Relaxed structures from a DFT study of Sr on C's site in SiC (F-43m)

They can include metastable forms and reference structures, such as a clean host or a free molecule. Learned potentials proposed many of the starting structures, and made any amorphous part.

A periodic cell (C71Si72Sr, charge +3, atomic moments summing to 0.6 μB), relaxed in r2SCAN with forces of up to 0.19 eV/Å left:
144
Lattice="-8.7134 -6.535 6.535 -8.7134 -6.535 -6.535 8.7134 -6.535 6.535" pbc="T T T"
Si -6.05 -7.021 -3.83
C -7.649 -7.653 -3.24
C -5.419 -5.419 -3.245
Si -4.347 -10.902 -2.163
Si -10.865 -8.703 -2.184
Si -6.52 -8.78 -2.113
Si -4.289 -6.553 -2.116
C -9.798 -11.985 -1.083
C -5.434 -11.982 -1.081
C -11.948 -9.795 -1.091
C -7.63 -9.828 -1.065
C -3.256 -9.805 -1.084
C -9.791 -7.622 -1.082
C -5.437 -7.632 -1.067
C -3.243 -5.439 -1.065
Si -13.016 -13.071 0.003
Si -8.706 -13.065 0.01
Si -4.357 -13.07 0.006
Si -10.868 -10.89 0.001
Si -6.525 -10.904 0.015
Si -2.191 -10.887 0.014
Si -8.71 -8.718 0.01
Si -4.344 -8.722 0.016
Si 0.003 -8.691 0.012
Si -6.531 -6.536 0.011
Si -2.159 -6.536 0.016
Si -4.364 -4.366 0.006
Si -2.233 -2.248 -0.011
Sr -16.023 -12.256 0.787
C -9.798 -14.158 1.091
C -5.435 -14.156 1.092
C -11.967 -11.981 1.093
C -7.618 -11.98 1.094
C -3.257 -11.983 1.091
C -9.796 -9.805 1.095
C -5.435 -9.808 1.094
C -1.118 -9.766 1.085
C -7.616 -7.631 1.09
C -3.272 -7.611 1.093
C 1.099 -7.626 1.093
C -1.071 -5.451 1.096
C -5.447 -5.448 1.092
C -3.277 -3.292 1.103
C 1.095 -3.279 1.093
C -1.104 -1.116 1.117
Si -4.347 -15.238 2.173
Si -10.87 -13.074 2.183
Si -6.525 -13.058 2.17
Si -2.192 -13.061 2.188
Si -13.033 -10.894 2.179
Si -8.707 -10.903 2.174
Si -4.351 -10.89 2.184
Si -10.886 -8.724 2.172
Si -6.524 -8.719 2.172
Si -2.204 -8.68 2.197
Si 2.18 -8.692 2.189
Si -8.703 -6.539 2.164
Si -4.356 -6.529 2.177
Si 0.01 -6.535 2.191
Si -2.158 -4.367 2.177
Si 2.182 -4.376 2.188
Si 0.008 -2.215 2.18
Si -0.199 -10.68 2.397
C -7.63 -14.136 3.249
C -11.95 -14.167 3.278
C -3.256 -14.159 3.27
C -9.798 -11.98 3.268
C -5.433 -11.982 3.265
C -1.119 -11.99 3.309
C -11.974 -9.804 3.271
C -7.605 -9.822 3.255
C -3.268 -9.799 3.276
C 1.108 -9.763 3.313
C -9.795 -7.63 3.253
C -5.44 -7.627 3.27
C -1.082 -7.622 3.275
C 3.275 -7.622 3.27
C -3.245 -5.455 3.257
C 1.097 -5.451 3.277
C -1.079 -3.273 3.268
C 3.276 -3.29 3.275
Si -6.52 -15.186 4.294
Si -8.72 -8.774 4.3
Si -6.528 -6.532 4.313
Si -4.293 -4.334 4.304
Si -10.865 -15.259 4.372
Si -8.712 -13.062 4.358
Si -4.343 -13.058 4.352
Si 0.001 -13.062 4.385
Si -10.887 -10.903 4.351
Si -6.522 -10.905 4.356
Si -2.204 -10.878 4.396
Si 2.178 -10.885 4.385
Si -4.355 -8.712 4.363
Si 0.001 -8.677 4.4
Si 4.348 -8.725 4.352
Si -2.165 -6.535 4.362
Si 2.187 -6.533 4.368
Si 0.003 -4.37 4.363
C -7.646 -16.316 5.419
C -5.437 -14.143 5.446
C -7.616 -11.984 5.444
C 1.098 -11.982 5.449
C -9.795 -9.82 5.445
C -5.44 -9.806 5.448
C -7.616 -7.639 5.434
C -3.261 -7.627 5.447
C 5.442 -7.631 5.443
C -5.419 -5.449 5.428
C -9.791 -14.158 5.453
C -3.271 -11.982 5.462
C -1.084 -9.798 5.455
C 3.274 -9.805 5.453
C 1.101 -7.608 5.466
Si -6.042 -16.896 6.05
Si -9.213 -7.002 6.077
Si -4.287 -15.189 6.525
Si -6.531 -13.062 6.538
Si -2.159 -13.057 6.537
Si -8.704 -10.912 6.536
Si -4.357 -10.901 6.544
Si 0.01 -10.884 6.54
Si -6.528 -8.761 6.542
Si -2.166 -8.712 6.541
Si 2.187 -8.706 6.542
C -3.24 -14.136 7.636
C -5.446 -11.983 7.628
C -1.071 -11.98 7.625
C -3.245 -9.821 7.621
C 1.097 -9.797 7.625
C -5.42 -7.645 7.622
C -5.414 -16.317 7.656
Si -4.363 -13.067 8.71
Si -2.157 -10.899 8.709
Si 2.184 -10.887 8.699
Si -4.294 -8.771 8.737
Si 0.004 -8.71 8.706
C -3.275 -11.971 9.787
C 1.097 -11.981 9.795
C -1.078 -9.806 9.801
C 3.276 -9.796 9.782
Si -2.23 -13.087 10.827
Si 0.01 -10.894 10.858
C -1.099 -11.96 11.961

A periodic cell (C35Si36Sr, charge +2), relaxed in r2SCAN with forces of up to 0.16 eV/Å left:
72
Lattice="0 -4.3567 8.7134 8.7134 0 4.3567 -4.3567 8.7134 0" pbc="T T T"
C -1.145 3.322 1.02
Sr 1.098 1.08 1.956
Si -2.263 4.426 2.15
Si 0.09 6.465 2.148
Si 2.771 -0.638 2.691
Si -0.58 2.818 2.681
C -1.084 5.442 3.244
C 3.264 5.431 3.235
C 1.083 -1.12 3.322
C 3.318 1.046 3.311
C -1.123 1.139 3.31
C 1.107 3.306 3.306
C 1.135 7.614 3.251
Si 6.515 2.187 4.323
Si 4.347 4.353 4.324
Si 2.228 6.553 4.331
Si -0.018 0.016 4.407
Si 4.438 -0.02 4.414
Si 2.206 2.188 4.404
Si 0.024 4.41 4.414
Si -2.171 6.491 4.422
C 1.093 1.106 5.429
C -1.082 3.266 5.443
C 3.284 3.276 5.439
C 1.145 5.487 5.433
C 5.409 5.486 5.408
C 3.344 7.727 5.415
C 3.288 -1.098 5.464
C 5.475 1.115 5.457
C -3.282 5.421 5.452
Si -0.031 -2.157 6.474
Si 2.188 0.022 6.498
Si 6.552 0.045 6.532
Si -0.004 2.184 6.53
Si 4.356 2.185 6.532
Si -2.165 4.336 6.5
Si 2.194 4.366 6.524
Si 0.05 6.549 6.513
Si 4.36 6.562 6.517
C 1.05 -1.049 7.523
C -3.249 3.22 7.536
C -1.038 5.416 7.532
C 5.465 -1.073 7.596
C -1.103 1.084 7.59
C 3.267 1.08 7.599
C 1.098 3.265 7.596
C 5.409 3.285 7.614
C 3.267 5.471 7.598
Si 2.192 -2.161 8.423
Si 6.527 -2.168 8.68
Si -0.006 0.009 8.665
Si 4.326 -0.039 8.674
Si -2.184 2.168 8.675
Si 2.185 2.173 8.674
Si 0.011 4.354 8.669
Si 4.333 4.369 8.695
Si 6.457 2.195 8.765
C -1.041 3.215 9.737
C 5.431 -3.274 9.754
C 3.192 -1.191 9.763
C 7.593 -1.079 9.77
C 1.12 1.045 9.755
C 5.39 1.049 9.796
C 3.254 3.261 9.771
Si 4.33 2.148 10.845
Si 2.156 4.354 10.83
Si 4.354 -2.218 10.86
Si 2.179 -0.022 10.859
Si 6.509 -0.01 10.878
C 7.564 -3.23 11.886
C 5.417 -1.103 11.951
Si 4.321 4.343 12.778

A periodic cell (C35Si36Sr, charge +4), relaxed in HSE06 with forces of up to 0.12 eV/Å left:
72
Lattice="0 -4.3567 8.7134 8.7134 0 4.3567 -4.3567 8.7134 0" pbc="T T T"
C -1.108 3.297 1.063
Sr 1.201 1.047 1.177
Si -2.242 4.411 2.188
Si 0.059 6.482 2.18
Si -0.448 2.655 2.616
Si 2.688 -0.508 2.693
C 1.071 -1.1 3.296
C -1.087 1.098 3.286
C 3.294 1.11 3.284
C 1.119 3.28 3.276
C -1.086 5.438 3.275
C 3.268 5.432 3.263
C 1.108 7.622 3.272
Si 2.153 6.485 4.347
Si 0.008 0.017 4.389
Si 4.423 0.009 4.413
Si 2.191 2.193 4.38
Si 6.51 2.192 4.36
Si 4.353 4.345 4.353
Si -0.004 4.39 4.418
Si -2.178 6.489 4.423
C 1.081 1.125 5.439
C 3.273 3.273 5.448
C 5.425 5.464 5.436
C 3.277 -1.084 5.464
C 5.466 1.116 5.472
C -1.092 3.279 5.475
C -3.28 5.431 5.469
C 1.112 5.438 5.464
C 3.265 7.629 5.475
Si 0 -2.169 6.513
Si 6.534 0.029 6.543
Si 2.186 0.076 6.489
Si 4.358 2.203 6.541
Si -2.189 4.364 6.536
Si 4.358 6.522 6.547
Si 0.068 6.558 6.511
Si -0.003 2.196 6.559
Si 2.201 4.346 6.557
C 1.065 -1.061 7.599
C 5.476 -1.072 7.625
C -1.09 1.098 7.631
C 3.278 1.103 7.625
C -3.259 3.263 7.63
C 1.093 3.273 7.63
C 5.439 3.279 7.634
C -1.077 5.433 7.622
C 3.274 5.454 7.628
Si 2.621 -1.712 8.24
Si 6.559 -2.162 8.708
Si 0.002 0.034 8.71
Si 4.415 0.052 8.696
Si -2.18 2.159 8.723
Si 2.182 2.189 8.702
Si 0.028 4.359 8.712
Si 4.345 4.363 8.714
Si 6.494 2.214 8.773
C 5.445 -3.248 9.78
C 3.287 -1.085 9.805
C 7.631 -1.077 9.805
C 1.113 1.076 9.789
C 5.463 1.084 9.823
C -1.07 3.256 9.788
C 3.266 3.266 9.799
Si 2.136 4.356 10.832
Si 4.394 -2.176 10.889
Si 2.185 0.013 10.879
Si 6.554 -0.007 10.913
Si 4.339 2.135 10.852
C 7.604 -3.236 11.967
C 5.448 -1.086 11.981
Si 3.913 3.945 12.643

A periodic cell (C35Si36Sr, charge +3, net moment 1 μB), relaxed in HSE06:
72
Lattice="0 -4.3567 8.7134 8.7134 0 4.3567 -4.3567 8.7134 0" pbc="T T T"
C -1.113 3.307 1.064
Sr 1.136 1.032 1.174
Si -2.238 4.411 2.186
Si 0.059 6.488 2.184
Si -0.463 2.672 2.636
Si 2.692 -0.51 2.693
C 1.067 -1.094 3.3
C -1.09 1.093 3.292
C 3.291 1.112 3.284
C 1.126 3.274 3.274
C -1.088 5.444 3.274
C 3.269 5.42 3.264
C 1.099 7.624 3.272
Si 2.171 6.501 4.345
Si 0.006 0.018 4.39
Si 4.419 0.003 4.408
Si 2.191 2.192 4.377
Si 6.519 2.195 4.357
Si 4.354 4.347 4.352
Si -0.006 4.386 4.412
Si -2.178 6.498 4.419
C 1.082 1.124 5.441
C 3.274 3.272 5.449
C 5.425 5.47 5.437
C 3.276 -1.085 5.469
C 5.468 1.113 5.468
C -1.089 3.279 5.476
C -3.276 5.432 5.468
C 1.109 5.438 5.456
C 3.256 7.619 5.485
Si -0.002 -2.169 6.515
Si 6.539 0.024 6.543
Si 2.188 0.071 6.493
Si 4.361 2.202 6.54
Si -2.185 4.36 6.537
Si 4.354 6.529 6.546
Si 0.07 6.554 6.509
Si -0.003 2.198 6.559
Si 2.197 4.35 6.551
C 1.068 -1.06 7.601
C 5.475 -1.072 7.626
C -1.085 1.096 7.631
C 3.28 1.103 7.623
C -3.234 3.26 7.623
C 1.094 3.273 7.628
C 5.437 3.279 7.632
C -1.07 5.433 7.619
C 3.273 5.455 7.628
Si 2.617 -1.725 8.25
Si 6.557 -2.165 8.712
Si 0.004 0.033 8.714
Si 4.418 0.054 8.699
Si -2.175 2.165 8.719
Si 2.187 2.191 8.702
Si 0.031 4.36 8.716
Si 4.344 4.362 8.713
Si 6.496 2.213 8.77
C 5.447 -3.254 9.785
C 3.291 -1.085 9.804
C 7.631 -1.076 9.806
C 1.116 1.076 9.792
C 5.457 1.089 9.826
C -1.06 3.252 9.786
C 3.269 3.267 9.786
Si 4.394 -2.18 10.887
Si 2.19 0.009 10.882
Si 6.55 -0.003 10.91
Si 4.335 2.157 10.873
Si 2.157 4.352 10.852
C 7.604 -3.218 11.962
C 5.448 -1.086 11.981
Si 3.889 3.91 12.604

A periodic cell (C35Si36Sr, charge +2), relaxed in HSE06:
72
Lattice="0 -4.3567 8.7134 8.7134 0 4.3567 -4.3567 8.7134 0" pbc="T T T"
C -1.186 3.324 1.049
Si -0.288 2.195 2.176
Si -2.242 4.378 2.181
Si 0.061 6.452 2.196
Si 2.682 -0.587 2.812
C 1.063 3.179 3.157
C 1.026 -1.142 3.327
C -1.179 1.074 3.322
C 3.327 1.088 3.3
C -1.111 5.406 3.273
C 3.24 5.428 3.253
C 1.107 7.604 3.273
Si 8.417 -0.007 4.349
Si 2.162 2.178 4.327
Si 6.473 2.212 4.339
Si -0.028 4.294 4.326
Si 2.155 6.488 4.343
Si -0.041 0.009 4.369
Si 4.428 -0.006 4.407
Si 4.323 4.367 4.351
Si -2.214 6.442 4.433
C 3.245 -1.097 5.445
C 1.048 1.132 5.401
C 3.245 3.263 5.417
C 1.088 5.388 5.393
C 5.453 1.106 5.475
C -1.121 3.271 5.462
C -3.316 5.411 5.49
C 5.397 5.464 5.454
C 3.173 7.58 5.484
Si -0.047 -2.17 6.525
Si 2.145 0.09 6.457
Si -0.034 2.193 6.538
Si 4.339 2.204 6.525
Si 2.172 4.337 6.524
Si 0.061 6.514 6.476
Si 4.314 6.525 6.544
Si 6.496 -0.008 6.567
Si -2.209 4.355 6.559
C 5.437 -1.095 7.628
C 1.024 -1.031 7.558
C -1.123 1.12 7.634
C 3.255 1.114 7.606
C 1.083 3.25 7.612
C 5.414 3.278 7.628
C -1.046 5.434 7.584
C 3.237 5.434 7.626
C -3.318 3.352 7.732
Si 2.675 -1.6 8.077
Si 6.527 -2.173 8.706
Si -0.037 0.021 8.706
Si 4.411 0.081 8.707
Si 2.174 2.179 8.708
Si 6.488 2.21 8.745
Si 0.052 4.331 8.704
Si 4.318 4.345 8.717
Si -2.213 2.187 8.756
C 3.314 -1.059 9.749
Sr 1.984 -3.277 9.806
C 5.432 -3.27 9.788
C 7.587 -1.076 9.807
C 1.099 1.055 9.778
C 5.427 1.144 9.848
C -1.041 3.219 9.849
C 3.242 3.266 9.812
Si 2.172 -0.022 10.849
Si 4.412 -2.158 10.881
Si 6.515 0.028 10.902
Si 4.319 2.207 10.928
Si 2.143 4.347 10.87
C 7.526 -3.226 11.94
C 5.413 -1.056 11.974

A periodic cell (C35Si36Sr, charge +1, net moment 1 μB), relaxed in HSE06 with forces of up to 0.22 eV/Å left:
72
Lattice="0 -4.3567 8.7134 8.7134 0 4.3567 -4.3567 8.7134 0" pbc="T T T"
C -1.184 3.328 1.06
Si -0.226 2.226 2.208
Si -2.237 4.375 2.179
Si 0.049 6.457 2.199
Si 2.675 -0.58 2.807
C 1.064 3.247 3.229
C 1.021 -1.14 3.328
C -1.174 1.082 3.322
C 3.314 1.095 3.305
C -1.114 5.409 3.28
C 3.242 5.429 3.253
C 1.106 7.602 3.27
Si 8.48 -0.027 4.315
Si 2.155 2.196 4.338
Si 6.495 2.203 4.342
Si 4.326 4.366 4.35
Si 2.161 6.494 4.35
Si -0.044 0.014 4.365
Si 4.421 -0.008 4.401
Si -0.022 4.318 4.354
Si -2.214 6.451 4.428
C 3.242 -1.093 5.446
C 1.052 1.128 5.408
C 3.248 3.269 5.428
C 1.078 5.413 5.418
C 5.454 1.103 5.469
C -1.119 3.269 5.46
C -3.312 5.412 5.485
C 5.397 5.464 5.454
C 3.181 7.573 5.468
Si -0.05 -2.179 6.528
Si 2.146 0.082 6.465
Si -0.035 2.191 6.536
Si 4.346 2.204 6.524
Si 2.166 4.346 6.53
Si 0.054 6.526 6.49
Si 4.311 6.53 6.536
Si 6.521 -0.002 6.553
Si -2.214 4.34 6.553
C 5.449 -1.089 7.621
C 1.019 -1.034 7.56
C -1.119 1.109 7.63
C 3.254 1.121 7.603
C 1.076 3.253 7.615
C 5.416 3.277 7.631
C -1.059 5.43 7.582
C 3.24 5.436 7.628
C -3.31 3.282 7.664
Si 2.665 -1.607 8.088
Si 6.524 -2.174 8.706
Si -0.041 0.014 8.712
Si 4.405 0.07 8.694
Si -2.218 2.178 8.738
Si 2.167 2.18 8.708
Si 6.494 2.2 8.738
Si 0.032 4.335 8.707
Si 4.32 4.344 8.717
Sr 1.927 -3.269 9.811
C 5.424 -3.272 9.784
C 3.306 -1.055 9.757
C 7.59 -1.079 9.805
C 1.093 1.058 9.784
C 5.426 1.124 9.827
C -1.052 3.216 9.842
C 3.241 3.26 9.805
Si 4.398 -2.163 10.88
Si 2.166 -0.015 10.867
Si 6.513 0.02 10.897
Si 4.327 2.188 10.911
Si 2.144 4.347 10.868
C 7.524 -3.24 11.926
C 5.417 -1.066 11.976

A periodic cell (C35Si36Sr), relaxed in HSE06 with forces of up to 0.15 eV/Å left:
72
Lattice="0 -4.3567 8.7134 8.7134 0 4.3567 -4.3567 8.7134 0" pbc="T T T"
C -1.162 3.336 1.1
Si 2.157 4.335 2.19
Si -2.212 4.374 2.196
Si 0.029 6.476 2.204
Si -0.095 2.275 2.261
Si 2.7 -0.486 2.763
C 1.057 -1.102 3.316
C -1.144 1.116 3.338
C 3.289 1.158 3.297
C 1.067 3.33 3.325
C -1.109 5.429 3.291
C 3.243 5.403 3.272
C 1.067 7.628 3.268
Si -0.021 0.035 4.37
Si 4.395 0.015 4.398
Si 2.153 2.227 4.36
Si 6.528 2.216 4.375
Si -0.012 4.371 4.395
Si 4.337 4.356 4.36
Si -2.186 6.499 4.414
Si 2.164 6.515 4.35
C 3.254 -1.072 5.445
C 1.079 1.126 5.436
C 5.46 1.112 5.472
C -1.103 3.275 5.462
C 3.26 3.284 5.458
C -3.292 5.431 5.473
C 1.078 5.468 5.464
C 5.414 5.465 5.46
C 3.241 7.617 5.511
Si -0.024 -2.157 6.527
Si 4.386 -2.134 6.536
Si 2.178 0.049 6.512
Si -0.016 2.195 6.539
Si 4.353 2.211 6.544
Si -2.192 4.339 6.518
Si 2.171 4.373 6.541
Si 6.552 0.036 6.57
Si 4.343 6.54 6.552
C 5.475 -1.064 7.633
C 1.029 -1.045 7.589
C -1.097 1.097 7.625
C 3.263 1.128 7.62
C -3.268 3.238 7.609
C 1.076 3.27 7.619
C 5.43 3.283 7.639
C -1.076 5.422 7.605
C 3.259 5.457 7.636
Si 2.642 -1.648 8.205
Si 6.538 -2.157 8.714
Si -0.032 0.002 8.73
Si 4.387 0.051 8.701
Si -2.189 2.141 8.722
Si 2.164 2.187 8.7
Si 6.505 2.201 8.744
Si 0.028 4.352 8.716
Si 4.334 4.355 8.71
Sr 1.478 -3.687 9.443
C 5.431 -3.257 9.793
C 3.287 -1.063 9.819
C 7.612 -1.07 9.808
C 1.096 1.069 9.799
C 5.425 1.115 9.825
C -1.057 3.223 9.819
C 3.239 3.272 9.763
Si 4.372 -2.159 10.889
Si 6.52 0.015 10.898
Si 4.29 2.166 10.882
Si 2.156 4.34 10.872
C 7.585 -3.206 11.963
C 5.438 -1.074 11.986
Si 3.794 3.869 12.577

A periodic cell (C35Si36Sr, charge -2), relaxed in HSE06 with forces of up to 0.11 eV/Å left:
72
Lattice="0 -4.3567 8.7134 8.7134 0 4.3567 -4.3567 8.7134 0" pbc="T T T"
C -1.162 3.335 1.104
Si 2.152 4.336 2.203
Si -2.208 4.374 2.204
Si -0.02 6.521 2.233
Si -0.082 2.268 2.255
Si 2.661 -0.498 2.718
C 1.012 -1.105 3.311
C -1.144 1.132 3.341
C 3.287 1.145 3.303
C 1.068 3.324 3.331
C -1.101 5.397 3.295
C 3.244 5.4 3.278
C 1.076 7.622 3.28
Si 2.17 6.529 4.343
Si -0.031 0.033 4.365
Si 4.372 -0.009 4.382
Si 2.158 2.212 4.356
Si 6.532 2.208 4.381
Si -0.011 4.367 4.399
Si 4.337 4.36 4.36
Si -2.149 6.546 4.364
C 1.086 1.113 5.438
C 3.272 -1.071 5.458
C 5.461 1.107 5.477
C -1.104 3.267 5.464
C 3.262 3.283 5.455
C -3.276 5.448 5.469
C 1.079 5.469 5.468
C 5.414 5.473 5.463
C 3.24 7.624 5.501
Si -0.012 -2.159 6.534
Si 2.204 0.031 6.534
Si -0.014 2.183 6.536
Si 4.355 2.211 6.545
Si -2.186 4.351 6.512
Si 2.166 4.372 6.536
Si 4.379 -2.118 6.552
Si 6.561 0.038 6.572
Si 4.324 6.548 6.556
C 5.498 -1.066 7.636
C 1.033 -1.05 7.606
C -1.094 1.085 7.624
C 3.261 1.152 7.62
C -3.243 3.225 7.594
C 1.073 3.267 7.613
C 5.429 3.289 7.639
C -1.066 5.428 7.594
C 3.251 5.45 7.637
Si 2.676 -1.628 8.228
Si 6.539 -2.158 8.722
Si -0.021 0.002 8.739
Si 4.352 0.015 8.686
Si -2.188 2.143 8.707
Si 2.161 2.19 8.704
Si 0.023 4.353 8.705
Si 4.34 4.367 8.714
Si 6.495 2.198 8.751
Sr 1.486 -3.673 9.4
C 5.423 -3.263 9.796
C 7.611 -1.074 9.817
C 1.09 1.081 9.813
C 5.411 1.112 9.813
C -1.068 3.23 9.773
C 3.239 3.278 9.751
C 3.285 -1.065 9.874
Si 4.363 -2.166 10.905
Si 6.509 0.014 10.891
Si 4.284 2.18 10.891
Si 2.163 4.322 10.884
C 7.583 -3.203 11.956
C 5.44 -1.077 11.994
Si 3.812 3.861 12.561

A periodic cell (C35Si36Sr, charge -1, net moment 1 μB), relaxed in HSE06 with forces of up to 0.12 eV/Å left:
72
Lattice="0 -4.3567 8.7134 8.7134 0 4.3567 -4.3567 8.7134 0" pbc="T T T"
C -1.16 3.338 1.104
Si 2.158 4.332 2.196
Si -2.21 4.376 2.2
Si 0.014 6.49 2.21
Si -0.087 2.271 2.258
Si 2.671 -0.484 2.733
C 1.036 -1.106 3.316
C -1.144 1.126 3.34
C 3.29 1.148 3.302
C 1.067 3.329 3.328
C -1.107 5.421 3.293
C 3.244 5.4 3.275
C 1.064 7.624 3.272
Si 2.167 6.524 4.344
Si -0.025 0.036 4.368
Si 4.39 0.008 4.396
Si 2.155 2.22 4.357
Si 6.532 2.214 4.379
Si -0.011 4.372 4.397
Si 4.337 4.358 4.36
Si -2.176 6.514 4.401
C 3.263 -1.071 5.444
C 1.082 1.122 5.436
C 5.464 1.112 5.477
C -1.104 3.273 5.462
C 3.261 3.283 5.455
C -3.289 5.435 5.476
C 1.077 5.47 5.465
C 5.413 5.469 5.463
C 3.241 7.62 5.508
Si -0.021 -2.156 6.532
Si 4.38 -2.125 6.543
Si 2.191 0.04 6.521
Si -0.015 2.19 6.536
Si 4.355 2.213 6.545
Si -2.189 4.341 6.518
Si 2.167 4.374 6.537
Si 6.559 0.037 6.572
Si 4.332 6.543 6.554
C 5.487 -1.064 7.633
C 1.031 -1.047 7.595
C -1.095 1.092 7.625
C 3.264 1.139 7.618
C -3.254 3.231 7.606
C 1.075 3.268 7.616
C 5.43 3.287 7.641
C -1.071 5.422 7.599
C 3.254 5.453 7.637
Si 2.662 -1.638 8.215
Si 6.537 -2.158 8.717
Si -0.026 0 8.732
Si 4.372 0.034 8.695
Si -2.188 2.142 8.717
Si 2.165 2.187 8.699
Si 6.5 2.2 8.748
Si 0.024 4.351 8.709
Si 4.334 4.359 8.713
Sr 1.48 -3.674 9.416
C 5.426 -3.261 9.792
C 3.288 -1.068 9.847
C 7.611 -1.071 9.81
C 1.098 1.07 9.803
C 5.42 1.115 9.821
C -1.062 3.225 9.8
C 3.237 3.273 9.758
Si 4.369 -2.164 10.896
Si 6.515 0.015 10.895
Si 4.287 2.172 10.889
Si 2.158 4.331 10.879
C 7.582 -3.204 11.96
C 5.44 -1.076 11.99
Si 3.803 3.866 12.571

A periodic cell (C35Si36Sr, net moment 2 μB), relaxed in HSE06 with forces of up to 0.20 eV/Å left:
72
Lattice="0 -4.3567 8.7134 8.7134 0 4.3567 -4.3567 8.7134 0" pbc="T T T"
C -1.161 3.341 1.1
Si 2.156 4.339 2.198
Si -2.211 4.377 2.201
Si 0.019 6.491 2.213
Si -0.093 2.28 2.258
Si 2.67 -0.487 2.727
C 1.037 -1.104 3.306
C -1.145 1.123 3.336
C 3.293 1.142 3.302
C 1.069 3.33 3.328
C -1.105 5.423 3.294
C 3.249 5.42 3.277
C 1.087 7.626 3.28
Si -0.027 0.035 4.362
Si 4.395 0.012 4.403
Si 2.158 2.221 4.354
Si 6.527 2.215 4.382
Si -0.019 4.364 4.393
Si 4.341 4.357 4.363
Si -2.176 6.513 4.399
Si 2.145 6.499 4.362
C 1.075 1.126 5.429
C 3.263 -1.072 5.459
C 5.463 1.114 5.479
C -1.107 3.274 5.469
C 3.261 3.28 5.455
C -3.289 5.437 5.473
C 1.075 5.454 5.47
C 5.413 5.468 5.461
C 3.234 7.617 5.493
Si -0.017 -2.16 6.527
Si 4.392 -2.138 6.532
Si 2.177 0.061 6.504
Si -0.017 2.191 6.54
Si 4.354 2.211 6.546
Si -2.194 4.349 6.518
Si 2.173 4.363 6.544
Si 6.552 0.042 6.57
Si 4.336 6.538 6.551
C 5.476 -1.068 7.631
C 1.039 -1.045 7.594
C -1.095 1.093 7.626
C 3.262 1.127 7.622
C -3.273 3.232 7.605
C 1.078 3.267 7.621
C 5.428 3.287 7.643
C -1.075 5.435 7.601
C 3.253 5.453 7.635
Si 2.647 -1.644 8.233
Si 6.539 -2.155 8.713
Si -0.025 0.004 8.736
Si 4.385 0.042 8.7
Si -2.189 2.139 8.718
Si 2.164 2.184 8.707
Si 6.507 2.204 8.742
Si 0.02 4.351 8.703
Si 4.335 4.361 8.714
Sr 1.491 -3.686 9.428
C 5.42 -3.252 9.783
C 3.29 -1.062 9.845
C 7.613 -1.074 9.809
C 1.098 1.072 9.805
C 5.434 1.108 9.818
C -1.06 3.229 9.795
C 3.241 3.273 9.78
Si 4.368 -2.161 10.9
Si 6.524 0.009 10.899
Si 4.31 2.148 10.867
Si 2.131 4.353 10.854
C 7.577 -3.216 11.956
C 5.44 -1.077 11.989
Si 3.814 3.886 12.589

A periodic cell (C35Si36Sr, charge +1, net moment 3 μB), relaxed in HSE06 with forces of up to 0.17 eV/Å left:
72
Lattice="0 -4.3567 8.7134 8.7134 0 4.3567 -4.3567 8.7134 0" pbc="T T T"
C -1.142 3.321 1.082
Si -2.219 4.383 2.196
Si 2.171 4.355 2.183
Si 0.016 6.497 2.202
Si -0.208 2.396 2.377
Si 2.672 -0.495 2.724
C 1.037 -1.108 3.304
C -1.128 1.105 3.319
C 3.294 1.136 3.299
C 1.091 3.314 3.309
C -1.101 5.417 3.284
C 3.256 5.419 3.272
C 1.087 7.622 3.274
Si -0.013 0.02 4.374
Si 4.397 0.002 4.401
Si 2.173 2.206 4.365
Si 6.517 2.198 4.367
Si -0.017 4.371 4.396
Si 4.344 4.351 4.358
Si -2.175 6.507 4.399
Si 2.146 6.496 4.352
C 1.076 1.124 5.43
C 3.265 -1.079 5.459
C 5.463 1.109 5.476
C -1.103 3.273 5.464
C 3.264 3.277 5.453
C -3.287 5.434 5.471
C 1.081 5.444 5.464
C 5.417 5.463 5.453
C 3.238 7.611 5.489
Si -0.014 -2.164 6.522
Si 4.391 -2.148 6.529
Si 2.182 0.06 6.502
Si -0.014 2.191 6.543
Si 4.355 2.207 6.544
Si -2.193 4.351 6.523
Si 2.176 4.357 6.545
Si 6.54 0.024 6.556
Si 4.337 6.529 6.551
C 5.475 -1.073 7.629
C 1.042 -1.05 7.595
C -1.095 1.095 7.628
C 3.265 1.125 7.62
C -3.265 3.245 7.617
C 1.076 3.268 7.623
C 5.435 3.282 7.637
C -1.086 5.432 7.611
C 3.256 5.447 7.633
Si 2.653 -1.645 8.226
Si 6.542 -2.161 8.71
Si -0.012 0.019 8.721
Si 4.388 0.042 8.697
Si -2.19 2.148 8.718
Si 2.169 2.187 8.703
Si 6.502 2.205 8.749
Si 0.016 4.355 8.704
Si 4.338 4.359 8.712
Sr 1.404 -3.582 9.525
C 5.422 -3.252 9.781
C 3.29 -1.066 9.841
C 7.615 -1.077 9.807
C 1.099 1.077 9.801
C 5.445 1.101 9.816
C -1.076 3.246 9.788
C 3.248 3.271 9.78
Si 2.131 4.349 10.848
Si 4.372 -2.166 10.897
Si 6.531 0.004 10.901
Si 4.32 2.151 10.867
C 7.58 -3.22 11.954
C 5.443 -1.081 11.986
Si 3.817 3.88 12.583
